crystal	symmetry	case	method	result	experiment
La2Co3	Cmce	-1% biaxial strain in the (001) plane	GGA-PBEsol	maximum first-shell bond length around lanthanum 3.557 angstrom; lattice strain Δd/d0 of the (001) planes 1.619 %	-
ordered W₀.₅Mo₀.₅	Ama2	-1.2% uniaxial strain along [010]	GGA-PBE	E(ε) − E(0) 2.026 meV atom⁻¹; longitudinal stress in uniaxial tension (+) or compression (−) -3.226 GPa	-
Zr₂CN	P4mm	-	RPBE	theoretical bandgap 0.0 eV	-
MgCd₂SSe₂	P3̄m1	-	GGA-PBE	mean atomic volume 22 Å3/atom	-
TiNbCo4	F-43m	-	MACE-MPA-0 (machine-learned potential)	mean atomic volume 13 Å3/atom	-
CdAuAlS₄	R3m	-	GGA-PBE	average DOS within approximately ±0.2 eV of the Fermi level 0.499 states/eV per atom	-
WCrO₄	Immm	+4.5% shear strain between [001] and [010]	GGA-PBE	average DOS within approximately ±0.4 eV of the Fermi level 0.194 states/eV per atom; maximum spin magnetic moment on a single atom 2.678 μB; E(ε) − E(0) 26.29 meV atom⁻¹; shear stress component 4.618 GPa	-
YRu₃Al₂	P6/mmm	-	GGA-PBE	average DOS within approximately ±0.2 eV of the Fermi level 1.176 states/eV per atom	-
W₃ReSe₈	Pmm2	-	r²SCAN	theoretical bandgap 0.0 eV	-
SrAl₂SnO₆	R32	-	GGA-PBEsol	theoretical Eg (direct) 0.658 eV	-
W2MoS6O3	Cmmm	at 1 GPa	GGA-PBEsol	mean atomic volume 22 Å3/atom	-
LiMgP	P4/nmm	-	PET-OMat-S (machine-learned potential)	formation enthalpy -0.7 eV per atom	-
ordered GaP₀.₈As₀.₂	Cm	-	HSE06@PBE	theoretical bandgap 2.2 eV	GaP0.8As0.2 (alloy, F-43m): band gap = 2.06 eV (polycrystal, indirect, photovoltaic and luminescence)
copper gallium oxide	P3m1	-	r²SCAN+D3(BJ)-ATM	net spin moment 0.0 Bohr magnetons per atom	-
ordered GaSe₀.₇₅S₀.₂₅	P3m1	-	DFT-LDA	G_Hill 19.53 GPa; modulus of elasticity (Hill average) 49.06 GPa; c11 107.1 GPa; c12 28.34 GPa; c13 10.88 GPa	-
Ba2YNbO6	Fm-3m	+1.5% biaxial strain in the (110) plane	RPBE	theoretical Eg (direct) 2.957 eV	unstrained Ba2YNbO6 (Fm-3m): band gap = 3.8 eV (powder, diffuse reflectance)
Ga2PSb	P-4m2	-	SevenNet-l3i5 (machine-learned potential)	bulk modulus K 58 GPa	-
Ta3NbO10	Pm	+2% biaxial strain in the (001) plane, other dimensions held	GGA-PBEsol	E(ε) − E(0) 13.04 meV atom⁻¹; avg. in-plane stress (+ = tension) 7.630 GPa	-
RuIr₃Ni₂Si₃	P3m1	-2% uniaxial strain along [0001]	GGA-PBEsol	average DOS within approximately ±0.2 eV of the Fermi level 0.686 states/eV per atom; E(ε) − E(0) 2.898 meV atom⁻¹; longitudinal stress in uniaxial tension (+) or compression (−) -3.045 GPa	-
ordered ZnS₀.₈Se₀.₂	R3m	-	GGA-PBEsol	lattice parameter along the a axis 3.825 angstrom; unit-cell parameter c 46.99 angstrom; D_calc 4.467 g cm⁻³; mean distance to the closest neighbouring atom 2.331 angstrom	-
VW3	Cmmm	-0.5% biaxial strain in the (001) plane	GGA-PBEsol	mean atomic volume 15 Å3/atom	-
TiTaNbN₃	Imm2	+1.2% shear strain between [010] and [100]	GGA-PBEsol	mean distance to the closest neighbouring atom 2.133 angstrom; distance from titanium to the closest atom in its first coordination shell 2.085 angstrom; maximum first-shell bond length around titanium 2.164 angstrom	-
gallium arsenide	R3̄m	-	GW (G0W0 from PBE)	theoretical bandgap 0.7 eV	GaAs (F-43m): band gap = 1.42 eV (300 K, bulk)
Ti₄CN₃	Pmmm	-	MACE-MPA-0 (machine-learned potential)	lowest ω_opt(Γ) (< 0 if imaginary) 137.7 cm⁻¹	-